{"formula": "ordered Ge0.6Si0.4", "sg": "R-3m", "case": "+2.4% biaxial strain in the (0001) plane", "xc": "r2SCAN", "average volume per atom [A^3/atom]": 23}
{"formula": "ordered MoS1.5Se0.5", "case": "free-standing 2D crystal, +1% biaxial strain in its plane", "xc": "HSE06@PBE", "calculated energy gap [eV]": 2.2}
{"formula": "TiHfO4", "sg": "Cmmm", "case": "on the lattice of SnHfO4", "experiment": "TiHfO4 (orthorhombic, Pbcn): refractive index = 2.08 (film, at 550 nm, as deposited, XPS Hf:Ti 0.48:0.52)", "xc": "PBEsol", "lowest optical-branch frequency at the BZ center (negative for an imaginary mode) [cm^-1]": -276.0, "mean high-frequency relative permittivity": 6.393, "orientationally averaged refractive index in the long-wavelength limit": 2.528}
{"formula": "ordered In0.2Al0.8N", "sg": "R-3m", "case": "-0.75% biaxial strain in the (0001) plane", "xc": "AM05", "average electron effective mass [m_0]": 0.51}
{"formula": "NbZrO4", "sg": "Pmn21", "xc": "SevenNet-l3i5 (machine-learned potential)", "average volume per atom [A^3/atom]": 13}
{"formula": "ordered K0.5Li0.5Te0.25Se0.75", "sg": "P3m1", "case": "at 0.5 GPa", "xc": "PBE", "average electron effective mass [m_0]": 0.34}
{"formula": "ordered W0.25Mo0.75S2", "sg": "P-6m2", "xc": "PBE+D3(BJ)", "average volume per atom [A^3/atom]": 17}
{"formula": "ordered Mg0.5Zn0.5O", "sg": "R-3m", "case": "-2% biaxial strain in the (0001) plane", "xc": "PBE", "remark": "without LO-TO splitting", "highest phonon wavenumber at q = 0 (without LO–TO splitting) [cm^-1]": 540}
{"formula": "Ni3Sn2Bi2", "sg": "Cm", "case": "-1% biaxial strain in the (010) plane", "xc": "LDA", "average volume per atom [A^3/atom]": 18}
{"formula": "delafossite PdCoO2", "sg": "R-3m", "case": "+2% biaxial strain in the (0001) plane, other dimensions held", "xc": "LDA", "mean nearest-neighbour (NN) spacing [Å]": 1.912, "shortest center-to-vertex distance in the Co coordination polyhedron [Å]": 1.889, "maximum first-shell Co–neighbour separation r_max [Å]": 1.889}
{"formula": "Ir3Cu3Al2", "sg": "R-3m", "xc": "MACE-MPA-0 (machine-learned potential)", "average volume per atom [A^3/atom]": 14}
{"formula": "VPbSSe3", "sg": "P3m1", "case": "on the lattice of VSnSSe3", "xc": "LDA", "net magnetization [μB per atom]": 0.2}
{"formula": "PbGe7", "sg": "P3m1", "xc": "rSCAN", "remark": "doubtful: it includes the strain energy of another functional's geometry", "formation energy per atom [eV per atom]": 0.1}
{"formula": "Cd2SeTe", "sg": "R3m", "case": "+2% biaxial strain in the (0001) plane, other dimensions held", "xc": "HSE06@PBE", "calculated E_g^dir [eV]": 0.735}
{"formula": "Hf3Zr3N4", "sg": "Cm", "xc": "PET-OMat-S (machine-learned potential)", "bulk modulus B_0 [GPa]": 186}
{"formula": "PtNi3Si4", "sg": "Pm", "xc": "rVV10", "DOS within ~0.2 eV of E_F [states/eV per atom]": 0.325}
{"formula": "ordered Ba0.5Sr0.5ZrO3", "sg": "Amm2", "case": "started as Amm2", "xc": "PBE", "remark": "doubtful", "hole effective mass (harmonic mean over directions) [m_0]": 1.299}
{"formula": "CdZnSe2", "sg": "P3m1", "xc": "PBEsol", "remark": "doubtful", "ε_s": 11}
{"formula": "Ba2ZrTiO6", "sg": "P4/mmm", "case": "+2% biaxial strain in the (110) plane", "xc": "rigid-ion Morse (force field)", "E_strain [meV atom⁻¹]": 11.07, "average of the two in-plane principal stresses (tension taken as positive) [GPa]": 6.213}
{"formula": "GeS", "sg": "R3m", "case": "+0.75% biaxial strain in the (0001) plane", "experiment": "unstrained GeS (Pnma): volume = 20.48 Å³/atom (diffraction)", "xc": "LDA", "average volume per atom [A^3/atom]": 19}
{"formula": "ordered Ge0.25Si0.75O2", "sg": "C2", "xc": "LDA", "formation energy per atom [eV per atom]": -2.8}
{"formula": "ordered CdS0.5Se0.25Te0.25", "sg": "Cm", "case": "-2% biaxial strain in the (001) plane", "xc": "PBEsol", "average volume per atom [A^3/atom]": 27}
{"formula": "Pb2HfO4", "sg": "I4/mmm", "case": "at 4 GPa", "xc": "PBE", "lowest optical-branch frequency at the BZ center (negative for an imaginary mode) [cm^-1]": -89.45, "mean high-frequency relative permittivity": 7.075}
{"formula": "Si2GeO6", "sg": "C2", "xc": "GW (G₀W₀@PBE)", "calculated E_g^dir [eV]": 7.994}